Compound  Symmetry  Theory  Remark  E_f [eV/atom]  experiment
Ga4TeSe2S  P3m1  PET-MAD-S 1.6+D3(BJ) (machine-learned potential)  -  -0.63  -
LiRh2La2  P4/mbm  rSCAN  doubtful: it includes the strain energy of another functional's geometry  -0.56  -
Mo2HfN3  Cm  DFT (r2SCAN)  -  -0.87  -
BiMoF  P-6m2  rev-vdW-DF2  -  -0.32  -
AlIn3O6  R3  DFT (PBE)  -  -1.82  -
Hf3CN  R3m  DFT (PBEsol)  -  -1.26  -
Bi2Ag3Cs3  P-6m2  DFT (PBE)  -  0.15  -
AgLiP2S6  C2  DFT (PBE)  doubtful: it includes the strain energy of another functional's geometry  -0.35  -
Ge4Sn2S4TeSe  Amm2  PET-OMAD-S (machine-learned potential)  -  -0.26  -
CdGeSb2Te5  P3m1  DFT (LDA)  doubtful: it includes the strain energy of another functional's geometry  -0.12  -
SnGe3I8  P-6m2  DFT (LDA)  doubtful: it includes the strain energy of another functional's geometry  -0.57  -
Fe2BiAlO6  R3  DFT (PBE)  doubtful: it includes the strain energy of another functional's geometry  -1.58  -
stannite-type SnZnCu2S4  -  DFT (PBE)  -  -0.46  SnZnCu2S4 (I-4): formation enthalpy -467.6 kJ/mol
PbSrNa2S4  I-42m  PET-MAD-S 1.6 (machine-learned potential)  -  -1.21  -
Ge3C2Si  P63/mmc  DFT (r2SCAN)  -  1.00  -
Pd4Ni4Ge3Si5  Pm  DFT (PBE)  doubtful: it includes the strain energy of another functional's geometry  -0.40  -